Calculated properties

When CoAu2Sn2 [P3m1] is calculated with PET-OMat-S (machine-learned potential) (remark: doubtful: it relaxed to a cell whose proportions differ from the given one's by over 8%), the volume per atom is 20.3 A^3/atom.
We ran GGA-PBEsol on Na2Li2MoO4 [C2/m] and found that its volume per atom is 11.4 A^3/atom.
When SrCaAg2O4 [C2/c] is calculated with HSE06 hybrid DFT, the volume per atom is 14.5 A^3/atom.
When Hf3GaN2 [Immm] is calculated with r2SCAN meta-GGA, the volume per atom is 14.2 A^3/atom.
We ran r2SCAN meta-GGA on tetragonal CaTiO3 [I4/mcm] (+0.75% uniaxial strain along [110]) and found that its volume per atom is 11.2 A^3/atom. In the lab, unstrained CaTiO3 (I4/mcm) shows a volume of 11.76 Å³/atom (298 K, diffraction).
We ran OFR2 on Au2AgSn4 [R-3m] and found that its volume per atom is 23.5 A^3/atom.
When rock-salt TaC [Fm-3m] is calculated with GGA-PBEsol, the volume per atom is 10.9 A^3/atom. Experimentally, TaC (Fm-3m) has a volume of 11.04 Å³/atom (diffraction).
When CsHgN3O6 [R3] (-3% biaxial strain in the (0001) plane) is calculated with HSE06 hybrid DFT, the volume per atom is 15.5 A^3/atom.